First-principles data

DFT-r2SCAN predicts that La6Rh3Au in P21/m has a field gradient Vzz (Au) of -11.2 ×10²¹ V/m², a field gradient's asymmetry (Au) of 0.53, a quadrupole coupling size (Au) of 149 MHz and a highest NQR line (Au) of 77.7 MHz.

G0W0@HSE06 gives half-Heusler SnNiZr in F-43m (at the r2SCAN geometry) a calculated least direct gap of 1.37 eV. Measurements on it find a smallest direct gap of 1.0 eV (half-Heusler, single crystal, optical reflectivity with Kramers-Kronig analysis).

DFT-r2SCAN predicts that the ZnO (000-1)–ErBi interface has an interface energy of -2.70 J/m².

r2SCAN+rVV10 predicts that the 197Au nuclear gamma resonance (NGR) spectrum of monoclinic UAu2Cs2Te4 in C2/m has a quadrupole splitting (Au) of 4.17 mm/s, a field gradient Vzz (Au) of 38.8 ×10²¹ V/m² and a field gradient's asymmetry (Au) of 0.28.

PBE0 predicts that the Sr_La–N_O center in rhombohedral AlLaO3 in R-3c (remark: the host may rearrange around N_O–Sr_La(+1)) has a transition level above valence band (+2/+1) of 1.78 eV and a transition level above valence band (+1/-1) of 1.92 eV.

DFT-r2SCAN predicts that tetragonal BeHgSe2 in I-42d has a hole polaron mass of 0.62 m_e.

DFT-r2SCAN predicts that tetragonal Pt9NiHf2 in P4/mmm has a field gradient Vzz (Hf) of -1.79 ×10²¹ V/m², a quadrupole coupling size (Hf) of 146 MHz, a highest NQR line (Hf) of 31.2 MHz, a field gradient Vzz (Ni) of -1.50 ×10²¹ V/m² and a field gradient's asymmetry (Ni) of 0.72.

DFT-r2SCAN gives trigonal Au2Hf4CN in P-3m1 a field gradient Vzz (Au) of -49.6 ×10²¹ V/m², a field gradient's asymmetry (Au) of 0.00, a quadrupole coupling size (Au) of 657 MHz and a highest NQR line (Au) of 328 MHz.

r2SCAN+rVV10 shifted to the HSE06 gap predicts that tetragonal AgCs2Br7 in I4/mmm has a refractive index at 589 nm of 1.59.

DFT-r2SCAN predicts that CuAu-ordered Ga2AsP has a hole polaron mass of 0.40 m_e.

DFT-r2SCAN gives rhombohedral IrSrO3 in R-3c a quadrupole coupling size (Ir) of 137 MHz and a highest NQR line (Ir) of 68.4 MHz.

r2SCAN with HSE06 band edges predicts that Ba_i in scheelite-type MoBaO4 in I4_1/a (in the growth limit that most favours this defect) (remark: further charges may be stable) has a formation energy with Fermi level at valence band top (charge +2) of -3.92 eV, a formation energy with Fermi level at valence band top (charge +1) of 0.15 eV and a formation energy with Fermi level at valence band top (charge 0) of 4.83 eV.